Experiment gives unstrained SrIn2O4 (tunnel structure, Pnma) a band gap of 3.6 eV. With GGA-PBEsol, we obtain for SrIn2O4 in Pnma (-2% biaxial strain in the (010) plane) a calculated E_g of 2.0 eV.
When unstrained LaSeF (P4/nmm) is measured, the band gap is 2.3 eV (powder, diffuse reflectance). Calculations on lanthanum fluoride selenide in P4/nmm (at the lattice parameters of YSeF) with RS-DDH yield a calculated direct band gap of 1.486 eV.
Calculations on BaLaNO in R3m with mBJ yield a direction-averaged hole mass m_h (harmonic mean) of 1.170 m_e.
Calculations on CoMn in Pm-3m with WC yield a net spin moment of 2.0 μB per atom.
With SevenNet-l3i5 (machine-learned potential), we obtain for In3GaSb2 in P-3m1 a ΔH_f of 0.0 eV/atom.
Calculations on RbCdBiBr3Cl3 in P1 with GGA-PBEsol (remark: doubtful) yield a direction-averaged hole mass m_h (harmonic mean) of 3.748 m_e.
With SOGGA, we obtain for BaAgGa3 in Fmm2 a volume of 22 Å³ per atom.
Calculations on MgZn4Se2STe2 in Cm with SevenNet-0 (machine-learned potential) yield a K_0 of 49 GPa.
Calculations on Sn3Te2I2 in C2/m with OFR2 yield a ΔH_f of -0.4 eV/atom.
With HSE, we obtain for Ba6InGaO10 in I-42m (-1.5% biaxial strain in the (001) plane) a mean density of states in a window of roughly ±0.4 eV centred on E_F of 0.757 states/eV per atom, an energy difference ΔE with respect to the unstrained lattice of 2.612 meV per atom and a ⟨σ_∥⟩ (tension positive) of -1.671 GPa.
Calculations on La2Pt2Cd in C2/m with DFT-LDA yield a mean density of states in a window of roughly ±0.4 eV centred on E_F of 0.701 states/eV per atom.
Calculations on InAl4PAs4 in R3m (uniaxial strain ε = +0.75% along [0001]) with GGA-PBEsol (remark: without LO-TO splitting) yield a maximum zone-center phonon frequency (no LO-TO splitting) of 424 cm^-1.
With r²SCAN, we obtain for Li5AgCu4 in Cmmm (uniaxial strain ε = -2.25% along [100]) a volume of 14 Å³ per atom.
With rSCAN, we obtain for half-Heusler titanium cobalt antimonide in F-43m a volume of 17 Å³ per atom.
With GGA-PBEsol, we obtain for stannite Cu2CoSiS4 (remark: not the ground state) a mean density of states in a window of roughly ±0.2 eV centred on E_F of 0.429 states/eV per atom, a DOS spin polarization near E_F of -53.75 % and a maximum local spin moment of 1.963 Bohr magnetons.
Calculations on SrCu2F6 in P-31m with r²SCAN (remark: doubtful: the result may have an error that comes from the set-up or the analysis) yield a lowest optical-branch frequency at the BZ center (negative for an imaginary mode) of -1737 cm^-1.
Calculations on Fr2MoOCl5 in I4mm with r²SCAN yield a net spin moment of 0.1 μB per atom.
With r²SCAN, we obtain for MgY3N in Pmmm a lattice parameter along the a axis of 3.526 Å, a b-axis length of 4.811 Å, a c lattice constant of 6.994 Å, a D_calc of 4.270 g/cm^3 and an average nearest-neighbour interatomic distance of 2.631 Å.
Calculations on Al6N2PAs3 in P3m1 with HSE yield a calculated E_g of 0.0 eV.
Calculations on Ag2Ga2SeSTe2 in C2 (ε_biax = +1% in the (001) plane, all other strains zero) with r²SCAN (remark: without LO-TO splitting) yield a maximum zone-center phonon frequency (no LO-TO splitting) of 309 cm^-1.
With HSEsol, we obtain for MnRh2Ga in Fm-3m (uniaxial strain ε = -0.75% along [001]) a mean density of states in a window of roughly ±0.2 eV centred on E_F of 0.282 states/eV per atom, a DOS spin polarization near E_F of 13.72 %, a maximum local spin moment of 4.153 Bohr magnetons, an energy difference ΔE with respect to the unstrained lattice of 0.479 meV per atom and a uniaxial stress σ (positive in tension) of -1.552 GPa.
With r²SCAN, we obtain for Cs2LiIrCl6 in Fm-3m a m_e* of 0.83 m_e.
Calculations on Gd3ScO in Pm-3m (-2.4% (001) biaxial strain) with GGA-PBEsol (remark: not the ground state) yield a lowest optical-branch frequency at the BZ center (negative for an imaginary mode) of 97.12 cm^-1.
With GGA-PBEsol, we obtain for K5PS in P4/mmm a volume of 31 Å³ per atom.
With HSE, we obtain for RbNiBiF6 in P3 a calculated E_g of 5.7 eV.
With r²SCAN, we obtain for YPt5Al2 in I4/mmm an elastic stiffness c33 of 259.0 GPa, an elastic stiffness c44 of 86.46 GPa, a Poisson's ratio (Hill) of 0.328, a v_L (polycrystal) of 4.427 km s⁻¹, an isotropic aggregate V_S of 2.239 km s⁻¹ and a θ_D from the mean sound velocity of 297.8 K.
Calculations on Mg2ScAu in P4mm with SCAN+rVV10 yield a calculated E_g of 0.0 eV.
With r²SCAN, we obtain for ScHfP2 in R-3m a bulk resistivity × MFP, basal plane of 12.56 10⁻¹⁶ Ω m² and a c-axis resistivity–mean free path product of 13.48 10⁻¹⁶ Ω m².
With DFT-LDA, we obtain for Au3SbSeTe3 in R3m a volume of 25 Å³ per atom.
Calculations on Hf2TaNbSiGe in C2/c with OFR2 yield a mean density of states in a window of roughly ±0.4 eV centred on E_F of 0.483 states/eV per atom.
With GGA-PBEsol, we obtain for Cs2CdS2 in Ibam (remark: doubtful) a direction-averaged hole mass m_h (harmonic mean) of 1.792 m_e.
Measurements on unstrained TiO2 (anatase, I41/amd) find a smallest direct gap of 3.5 eV. With GGA-PBEsol, we obtain for baddeleyite-type TiO2 in P21/c (+3% biaxial strain in the (001) plane) a calculated direct band gap of 2.338 eV.